[r²SCAN] NaRbS [P4/nmm], ε_[001] = +0.5%, uniaxial: V/N = 28 Å^3/atom [observed: unstrained NaRbS (P4/nmm): volume = 27.78 Å³/atom (diffraction)]